Simulation summary

Task: estimate the r2SCANh result for Ir2Li2Mg2Sn3Zr2 (P-3m1, no. 164).
Answer: average volume per atom 19.3 Å³ per atom

Q: What does PBE0 give for lutetium borate (P-62c, no. 190)?
A: The average volume per atom is 12.4 Å³ per atom.
Experiment gives LuBO3 (R-3c) a volume of 11.31 Å³/atom (diffraction).

Task: estimate the r2SCAN+rVV10 result for Ge4O3F9 (R3).
Answer: average volume per atom 12.3 Å³ per atom

Task: estimate the PBEsol result for Bi2GeO5 (Cmc21).
Answer: average volume per atom 14.4 Å³ per atom
In experiments on Bi2GeO5 (Cmc21), the volume is 14.46 Å³/atom (diffraction).

Q: What does r2SCAN+rVV10 give for In4Te2Se (Pnnm)?
A: The average volume per atom is 30.4 Å³ per atom.

Task: estimate the r²SCAN result for N5Ti3 (P4/mmm, no. 123).
Answer: average volume per atom 10.5 Å³ per atom

Task: estimate the vdW-DF3-opt2 result for Al2Ba3C3 (P-62m, no. 189).
Answer: average volume per atom 20.7 Å³ per atom

Task: estimate the r²SCAN result for N4O2Ti9 (P-3c1, no. 165).
Answer: average volume per atom 11.1 Å³ per atom

Task: estimate the optB86b-vdW result for Nb3SeTe7W (R3m, no. 160).
Answer: average volume per atom 25.5 Å³ per atom

Q: What does r²SCAN give for MgBe2Ti4N6 (P3m1)?
A: The average volume per atom is 8.9 Å³ per atom.

Task: estimate the r²SCAN result for HfMg4N4 (I-4, no. 82).
Answer: average volume per atom 16.3 Å³ per atom

Task: estimate the HSE06 result for Bi2MgO2F4 (Pbca).
Answer: average volume per atom 13.2 Å³ per atom